In2AgSn2 (space group P-3m1, trigonal)
functional: DFT (PBEsol)
calculated electronic band gap: 0.0 eV

NaLiTeO4 (space group I-4, tetragonal), +1.6% uniaxial strain along [110]
functional: PET-OMAD-S (machine-learned potential)
remark: without LO-TO splitting
highest Γ-point phonon frequency: 773 1/cm

SrMg2Bi2 (space group I4/mmm, tetragonal)
functional: DFT (LDA)
optical reflectivity at a wavelength of 589 nm: 52.43 %
589 nm refractive index: 5.045
imaginary refractive index (589 nm): 2.425
193 nm refractive index: 0.525
imaginary refractive index (193 nm): 1.913

tiemannite (HgSe), +2% biaxial strain in the (110) plane, other dimensions held
functional: SCAN
calculated electronic band gap: 0.0 eV
experiment: unstrained HgSe (F-43m): band gap 0.0 eV (zero-gap material)

ScBiS3 (space group R3c, rhombohedral)
functional: DFT (LDA)
calculated lowest direct bandgap: 1.517 eV

HfMnIrRh (space group F-43m)
functional: PET-OMat-S (machine-learned potential)
remark: without LO-TO splitting
highest Γ-point phonon frequency: 195 1/cm

NaAg2ScCl6 (space group R-3)
functional: PBEsol+SOC
harmonic average of the effective mass of holes over crystal directions: 7.019 m_0

2H-SiC (space group P63mc), -0.8% uniaxial strain along [1-100]
functional: hybrid DFT (HSE06)
calculated electronic band gap: 3.2 eV
experiment: unstrained SiC (P63mc): band gap 3.33 eV (optical)